Calculated properties

theta-aluminum oxide (sheared by +3.38% between the [001] and [010] axes) was studied in MACE-MPA-0 (machine-learned potential) (remark: without LO-TO splitting), where its highest-frequency Γ mode without LO–TO splitting equals 796 cm⁻¹. In the lab, unstrained Al2O3 (corundum, R-3c) shows a highest zone-centre phonon of 751 cm⁻¹ (ceramic, Raman backscattering).

Cs₃AgO (space group P6₃/mmc, #194) was studied in MACE-MPA-0+D3(BJ) (machine-learned potential) (remark: without LO-TO splitting), where its highest-frequency Γ mode without LO–TO splitting equals 289 cm⁻¹.

SnSi₄C₅ (space group P3m1, #156) (+1.6% biaxial strain parallel to (0001)) was studied in GGA-PBEsol (remark: without LO-TO splitting), where its highest-frequency Γ mode without LO–TO splitting equals 900 cm⁻¹.

Within PET-OMat-S (machine-learned potential), a two-dimensional structure of gallium selenide (GaSe) (remark: without LO-TO splitting) is found to have a highest-frequency Γ mode without LO–TO splitting of 292 cm⁻¹.

Within PET-OMat-S (machine-learned potential), Ag₂BiS₃ (space group P2₁/c, #14) (remark: without LO-TO splitting) is found to have a highest-frequency Γ mode without LO–TO splitting of 319 cm⁻¹.

Within PET-MAD-S 1.6 (machine-learned potential), CuAlMo₂O₈ (space group P2, #3) (remark: without LO-TO splitting) is found to have a highest-frequency Γ mode without LO–TO splitting of 826 cm⁻¹.

Within MACE-MPA-0 (machine-learned potential), NbTa₂ (space group P-3m1, #164) (remark: without LO-TO splitting) is found to have a highest-frequency Γ mode without LO–TO splitting of 161 cm⁻¹.

Within optB88-vdW, 3R-molybdenum disulphide (remark: without LO-TO splitting) is found to have a highest-frequency Γ mode without LO–TO splitting of 448 cm⁻¹. Experiment gives MoS2 (P63/mmc) a highest zone-centre phonon of 470 cm⁻¹ (300 K, infrared reflectivity).

SrNiPt (space group Imma, #74) was studied in SevenNet-0 (machine-learned potential) (remark: without LO-TO splitting), where its highest-frequency Γ mode without LO–TO splitting equals 194 cm⁻¹.

Within GGA-PBE, Al₂AsP (space group R-3m, #166) (remark: without LO-TO splitting) is found to have a highest-frequency Γ mode without LO–TO splitting of 317 cm⁻¹.

MoTl₂B₂ (space group Imm2, #44) was studied in PET-MAD-S 1.6 (machine-learned potential) (remark: without LO-TO splitting), where its highest-frequency Γ mode without LO–TO splitting equals 816 cm⁻¹.

Within BLYP, Hg₂TeS (space group P-4m2, #115) (with the lattice vectors of Cd₂TeS) (remark: without LO-TO splitting) is found to have a highest-frequency Γ mode without LO–TO splitting of 191 cm⁻¹.

Within PET-OMAD-S (machine-learned potential), Ga₄NP₃ (space group P-4m2, #115) (sheared by +6.75% between the [100] and [001] axes) (remark: without LO-TO splitting) is found to have a highest-frequency Γ mode without LO–TO splitting of 475 cm⁻¹.

ScAl3O6 (space group R3) was studied in GGA-PBEsol (remark: without LO-TO splitting), where its highest-frequency Γ mode without LO–TO splitting equals 710 cm⁻¹.

sodium oxide (Na₂O) (space group Pn-3m, #224) was studied in MACE-MPA-0 (machine-learned potential) (remark: without LO-TO splitting), where its highest-frequency Γ mode without LO–TO splitting equals 436 cm⁻¹.

Within rev-vdW-DF2, galena (PbS) (space group Fm-3m) (remark: without LO-TO splitting) is found to have a highest-frequency Γ mode without LO–TO splitting of 61 cm⁻¹. Measurements on it find a highest zone-centre phonon of 65.04 cm⁻¹ (300 K, zone-centre TO phonon).

Sr2HfTaO6 (space group I4/m) was studied in MACE-MPA-0 (machine-learned potential) (remark: without LO-TO splitting), where its highest-frequency Γ mode without LO–TO splitting equals 695 cm⁻¹.

Within GGA-PBE, rock-salt VC (space group Fm-3m) (at 6 GPa) (remark: without LO-TO splitting) is found to have a highest-frequency Γ mode without LO–TO splitting of 562 cm⁻¹.

Within SevenNet-0 (machine-learned potential), MgLaYO₄ (space group I4mm, #107) (remark: without LO-TO splitting) is found to have a highest-frequency Γ mode without LO–TO splitting of 725 cm⁻¹.

TaWMoN₃ (space group R3, #146) was studied in PET-MAD-S 1.6 (machine-learned potential) (remark: without LO-TO splitting), where its highest-frequency Γ mode without LO–TO splitting equals 504 cm⁻¹.

Within GGA-PBEsol, lutetium tantalate (LuTaO₄) (space group P-4m2, #115) (remark: without LO-TO splitting) is found to have a highest-frequency Γ mode without LO–TO splitting of 672 cm⁻¹.

Within GGA-PBEsol, InAl2Sb3 (space group P3m1) (+1% uniaxial strain along [0001], other dimensions held) (remark: without LO-TO splitting) is found to have a highest-frequency Γ mode without LO–TO splitting of 312 cm⁻¹.

rock-salt cesium bromide (-3% biaxial strain parallel to (001)) was studied in PBE+D4 (remark: without LO-TO splitting), where its highest-frequency Γ mode without LO–TO splitting equals 89 cm⁻¹. In experiments on unstrained CsBr (Pm-3m), the highest zone-centre phonon is 76.39 cm⁻¹ (measured phonon dispersion).

Within GGA-PBEsol, Sb2S2Te (space group I4/mmm) (at 4 GPa) (remark: without LO-TO splitting) is found to have a highest-frequency Γ mode without LO–TO splitting of 314 cm⁻¹.

Within PET-OMat-S (machine-learned potential), Tl2Ga2SeTe3 (space group Fmm2) (remark: without LO-TO splitting) is found to have a highest-frequency Γ mode without LO–TO splitting of 233 cm⁻¹.

Within PET-OMat-S (machine-learned potential), Al₂NP (space group P3m1, #156) (remark: without LO-TO splitting) is found to have a highest-frequency Γ mode without LO–TO splitting of 629 cm⁻¹.

Within PET-OMAD-S (machine-learned potential), GaVC₂ (space group P6₃mc, #186) (remark: without LO-TO splitting) is found to have a highest-frequency Γ mode without LO–TO splitting of 862 cm⁻¹.

Within GGA-PBE, RbCaBr₂I (space group Pmma, #51) (remark: without LO-TO splitting) is found to have a highest-frequency Γ mode without LO–TO splitting of 194 cm⁻¹.

fluorite-type CoSi2 (space group Fm-3m) (+1.6% biaxial strain in the (110) plane) was studied in GGA-PBEsol (remark: without LO-TO splitting), where its highest-frequency Γ mode without LO–TO splitting equals 341 cm⁻¹.

D022 tantalum trialuminide (under uniaxial strain of -2% in the [001] direction) was studied in GGA-PBE (remark: without LO-TO splitting), where its highest-frequency Γ mode without LO–TO splitting equals 348 cm⁻¹.

Ga₆AlP₂As₅ (space group Cm, #8) was studied in GGA-PBE (remark: without LO-TO splitting), where its highest-frequency Γ mode without LO–TO splitting equals 402 cm⁻¹.

TaNiSi (space group F-43m, #216) was studied in PET-OMat-S (machine-learned potential) (remark: without LO-TO splitting), where its highest-frequency Γ mode without LO–TO splitting equals 303 cm⁻¹.